First-principles data

Ti₁₇O₂₄N₆ (space group C2, No. 5)
functional: r2SCAN+U
shear elastic modulus: 80.1 GPa
Young's modulus of elasticity: 209 GPa
Poisson ratio: 0.31
crystallographic density D_x: 3.89 g/cm3
bulk modulus of elasticity: 177 GPa
universal elastic anisotropy index: 0.32

YbRhGe (space group Pnma)
functional: r2SCAN
shear elastic modulus: 46.6 GPa
Young's modulus of elasticity: 123 GPa
Poisson ratio: 0.32
crystallographic density D_x: 10.5 g/cm3
bulk modulus of elasticity: 113 GPa
universal elastic anisotropy index: 0.52

RbEr(SeO3)Cl2 (space group P21/c)
functional: r2SCAN
shear elastic modulus: 14.5 GPa
Young's modulus of elasticity: 37.4 GPa
Poisson ratio: 0.29
crystallographic density D_x: 3.95 g/cm3
bulk modulus of elasticity: 24.3 GPa
universal elastic anisotropy index: 4.6

In₂Mg₂Ba (space group I4/mmm, No. 139)
functional: r2SCAN
shear elastic modulus: 24.7 GPa
Young's modulus of elasticity: 60.5 GPa
Poisson ratio: 0.23
crystallographic density D_x: 4.62 g/cm3
bulk modulus of elasticity: 36.7 GPa
universal elastic anisotropy index: 0.22

YCu3Pt4O12 (space group Im-3)
functional: r2SCAN
shear elastic modulus: 51.5 GPa
Young's modulus of elasticity: 144 GPa
Poisson ratio: 0.39
crystallographic density D_x: 9.69 g/cm3
bulk modulus of elasticity: 225 GPa
universal elastic anisotropy index: 0.19

AlNi₆Ta (space group P4/mmm, No. 123)
functional: r2SCAN
shear elastic modulus: 114 GPa
Young's modulus of elasticity: 292 GPa
Poisson ratio: 0.28
crystallographic density D_x: 10.1 g/cm3
bulk modulus of elasticity: 222 GPa
universal elastic anisotropy index: 0.58

PdLi₃ (space group Fm3̄m, No. 225)
functional: r2SCAN
shear elastic modulus: 14.0 GPa
Young's modulus of elasticity: 37.5 GPa
Poisson ratio: 0.33
crystallographic density D_x: 3.65 g/cm3
bulk modulus of elasticity: 37.9 GPa
universal elastic anisotropy index: 6.8

BaAs₂O₆ (space group C2/c, No. 15)
functional: r2SCAN
shear elastic modulus: 36.4 GPa
Young's modulus of elasticity: 93.0 GPa
Poisson ratio: 0.28
crystallographic density D_x: 4.96 g/cm3
bulk modulus of elasticity: 65.9 GPa
universal elastic anisotropy index: 0.62

CrSn3Se6 (space group R3)
functional: r2SCAN+rVV10
shear elastic modulus: 19.0 GPa
Young's modulus of elasticity: 51.4 GPa
Poisson ratio: 0.35
crystallographic density D_x: 5.75 g/cm3
bulk modulus of elasticity: 56.6 GPa
universal elastic anisotropy index: 0.55

BaPtB₂O₆ (space group R3̄, No. 148)
functional: r2SCAN
shear elastic modulus: 40.1 GPa
Young's modulus of elasticity: 108 GPa
Poisson ratio: 0.35
crystallographic density D_x: 5.97 g/cm3
bulk modulus of elasticity: 115 GPa
universal elastic anisotropy index: 2.2

BiCuEu (space group P6₃/mmc, No. 194)
functional: r2SCAN+rVV10
shear elastic modulus: 33.2 GPa
Young's modulus of elasticity: 82.0 GPa
Poisson ratio: 0.23
crystallographic density D_x: 9.19 g/cm3
bulk modulus of elasticity: 46.9 GPa
universal elastic anisotropy index: 0.57

Zr4PdN2 (space group Cmcm)
functional: r2SCAN
shear elastic modulus: 98.4 GPa
Young's modulus of elasticity: 251 GPa
Poisson ratio: 0.27
crystallographic density D_x: 7.54 g/cm3
bulk modulus of elasticity: 186 GPa
universal elastic anisotropy index: 0.09

InCa₈ (space group I4/mmm, No. 139)
functional: r2SCAN
shear elastic modulus: 12.7 GPa
Young's modulus of elasticity: 31.6 GPa
Poisson ratio: 0.24
crystallographic density D_x: 2.10 g/cm3
bulk modulus of elasticity: 20.7 GPa
universal elastic anisotropy index: 2.2

HfGaAl6 (space group Cmmm)
functional: r2SCAN
shear elastic modulus: 47.1 GPa
Young's modulus of elasticity: 121 GPa
Poisson ratio: 0.28
crystallographic density D_x: 5.07 g/cm3
bulk modulus of elasticity: 92.7 GPa
universal elastic anisotropy index: 1.4

AlInO₃ (space group Pnma, No. 62)
functional: r2SCAN
shear elastic modulus: 118 GPa
Young's modulus of elasticity: 301 GPa
Poisson ratio: 0.27
crystallographic density D_x: 6.44 g/cm3
bulk modulus of elasticity: 218 GPa
universal elastic anisotropy index: 0.17

InZr₄C₂ (space group R3̄m, No. 166)
functional: r2SCAN
shear elastic modulus: 73.7 GPa
Young's modulus of elasticity: 185 GPa
Poisson ratio: 0.26
crystallographic density D_x: 6.66 g/cm3
bulk modulus of elasticity: 126 GPa
universal elastic anisotropy index: 1.4

Cu₈Ni₄Ca (space group I4/mmm, No. 139)
functional: r2SCAN
shear elastic modulus: 58.2 GPa
Young's modulus of elasticity: 154 GPa
Poisson ratio: 0.32
crystallographic density D_x: 8.00 g/cm3
bulk modulus of elasticity: 141 GPa
universal elastic anisotropy index: 0.60

Zr2Ni2Sn (space group P42/mnm)
functional: r2SCAN
shear elastic modulus: 68.8 GPa
Young's modulus of elasticity: 178 GPa
Poisson ratio: 0.29
crystallographic density D_x: 8.16 g/cm3
bulk modulus of elasticity: 145 GPa
universal elastic anisotropy index: 0.03

Ni₂B (space group C2/m, No. 12)
functional: r2SCAN
shear elastic modulus: 99.5 GPa
Young's modulus of elasticity: 262 GPa
Poisson ratio: 0.31
crystallographic density D_x: 8.00 g/cm3
bulk modulus of elasticity: 234 GPa
universal elastic anisotropy index: 0.59
measured: Ni2B (I4/mcm): density 7.9 g/cm³ (298 K), bulk modulus 236.8 GPa (powder, high-pressure X-ray diffraction)

MnZr₆Ge₂ (space group P6̄2m, No. 189)
functional: r2SCAN
shear elastic modulus: 56.1 GPa
Young's modulus of elasticity: 144 GPa
Poisson ratio: 0.28
crystallographic density D_x: 6.84 g/cm3
bulk modulus of elasticity: 108 GPa
universal elastic anisotropy index: 0.48

AlFeMnTi (space group F4̄3m, No. 216)
functional: r2SCAN
shear elastic modulus: 68.4 GPa
Young's modulus of elasticity: 170 GPa
Poisson ratio: 0.25
crystallographic density D_x: 5.60 g/cm3
bulk modulus of elasticity: 112 GPa
universal elastic anisotropy index: 1.0

Ba3Sn4Bi (space group I4/mcm)
functional: r2SCAN
shear elastic modulus: 16.4 GPa
Young's modulus of elasticity: 41.6 GPa
Poisson ratio: 0.27
crystallographic density D_x: 6.27 g/cm3
bulk modulus of elasticity: 29.6 GPa
universal elastic anisotropy index: 1.8

Ni₃Ge₂ (space group Cmcm, No. 63)
functional: r2SCAN
shear elastic modulus: 61.3 GPa
Young's modulus of elasticity: 164 GPa
Poisson ratio: 0.34
crystallographic density D_x: 8.35 g/cm3
bulk modulus of elasticity: 163 GPa
universal elastic anisotropy index: 1.6

ZrPdSb2 (space group P4/nmm)
functional: r2SCAN
shear elastic modulus: 39.5 GPa
Young's modulus of elasticity: 106 GPa
Poisson ratio: 0.33
crystallographic density D_x: 8.62 g/cm3
bulk modulus of elasticity: 106 GPa
universal elastic anisotropy index: 0.29